crystal	space group	system	theory	remark	result	measured
monoclinic GaAl₂N₃	Cm, #8	Si_Ga defect (site 2 of 2), 1 out of 6	r²SCAN	-	calculated largest spacing between adjacent energy levels near the Fermi level 3.669 eV; calculated occupied-unoccupied gap 0.000 eV	GaAl2N3 (alloy, P63mc): band gap 4.87 eV (film, optical transmittance and reflectance)
(110) ferroelectric sodium nitrite surface	-	9.1 Å thick film	PBE	-	conduction band minimum below the vacuum level 3.29 eV	-
tetragonal HfTiSi₂O₈	I4̄m2, #119	N_O defect (site 2 of 2), 1 out of 24	PBE	-	unit cell dimension a 6.518 Å; lattice parameter c 5.988 Å; mean dopant–nearest-neighbour distance 1.734 Å; change in average atomic volume 0.564 %	-
trigonal zirconium ditelluride (ZrTe₂)	P3̄m1, #164	two-dimensional (2D) nanosheet, 4L	LDA	-	calculated band-gap energy 0.00 eV	-
tetragonal SrCrO₂	P4/mmm, #123	Au_Cr defect, 1 out of 8	PBE+U	doubtful: the moment doesn't fit the electron count, so bands are partly filled on this k-mesh	M_tot per cell 3.889 μB; highest spin moment of any atom 3.482 μB	-
monoclinic In₂Al₂P₂SbAs	Pm, #6	-	PET-MAD-S 1.6 (machine-learned potential)	-	average volume per atom 25.8 Å^3/atom	-
tetragonal SrLaCuBO₅	P4bm, #100	-	PBE	-	N(E) within ~0.4 eV of EF 0.101 states/eV per atom	-
orthorhombic Zn₂Zr₄NiPdIn₂	Amm2, #38	-	SevenNet-l3i5 (machine-learned potential)	doubtful: it relaxed to a cell whose proportions differ from the given one's by over 8%	G_VRH 22.11 GPa; Hill Young's modulus EH 61.66 GPa; ω_max(Γ) of the simulation cell 220.2 cm-1; isotropic Poisson ratio (VRH) 0.394; speed of sound (longitudinal, polycrystalline) 4.050 km/s; transverse wave speed cT in a polycrystalline solid 1.692 km/s	-